{"compound": "In4TiAlAs5P", "space_group": "Cm", "method": "DFT-PBE", "formation energy from the elements [eV atom⁻¹]": -0.2}
{"compound": "ZrSi3CGe3", "space_group": "R3m", "method": "DFT-PBE", "atomic volume [Å3/atom]": 19}
{"compound": "Ca2Si2AsP2Cl3", "space_group": "Cm", "system": "on the lattice of Ca2Si2AsP2Br3", "method": "r2SCANh", "remark": "doubtful: the step to a band edge, which was taken from another method's bands, may not hold here", "calculated minimum direct band gap [eV]": 0.769}
{"compound": "cubic GeTe", "space_group": "Fm-3m", "method": "DFT-PBEsol", "atomic volume [Å3/atom]": 26, "observed": "volume = 26.81 Å³/atom (diffraction)"}
{"compound": "Mn2FeCo", "space_group": "Pmm2", "system": "-2% uniaxial strain along [001]", "method": "MEAM (force field)", "E_strain [meV per atom]": 2.146, "tension-positive uniaxial stress [GPa]": -2.892}
{"compound": "SnGeSi2O8", "space_group": "Pmmm", "system": "+0.8% uniaxial strain along [010]", "method": "DFT (LDA)", "effective mass of electrons [m₀]": 0.29}
{"compound": "Ga2Al2GeO8", "space_group": "C2/m", "system": "+2.4% uniaxial strain along [001]", "method": "DFT-PBE", "effective mass of electrons [m₀]": 0.31}
{"compound": "zirconium silicon sulfide", "space_group": "P4/nmm", "method": "DFT-PBE", "lowest q = 0 optical phonon frequency ν_opt (minus sign if imaginary) [cm⁻¹]": 125.7}